Simulation summary

Sc5N4 [R-3m, no. 166] was studied in vdW-DF3-opt2, where its volume equals 12.8 Å³/atom. Within DFT (LDA), CdAc2O4 [I4/mmm, no. 139] is found to have a volume of 16.1 Å³/atom. Sn3Si5GeC3 [Cm, no. 8] (+1.5% equibiaxial strain in (001)) was studied in HISS+SOC, where its volume equals 18.3 Å³/atom. Within r²SCAN+SOC, Ba5In [P4/mmm, no. 123] (-2.4% equibiaxial strain in (100)) is found to have a volume of 55.1 Å³/atom. BaSr3Cu2O4Se2 [I4mm] was studied in r²SCAN+rVV10, where its volume equals 18.1 Å³/atom. cesium tetrabromopalladate(II) [I4/mmm, no. 139] was studied in SCAN, where its volume equals 42.3 Å³/atom. Within rev-vdW-DF2, 2H-molybdenum ditelluride [P6_3/mmc, no. 194] (external pressure of 2 GPa) is found to have a volume of 24.5 Å³/atom. Measurements on MoTe2 (P63/mmc) at ambient pressure find a volume of 24.96 Å³/atom (diffraction). ZnSc2GeN4 [I-4] was studied in DFT-r2SCAN, where its volume equals 12.8 Å³/atom.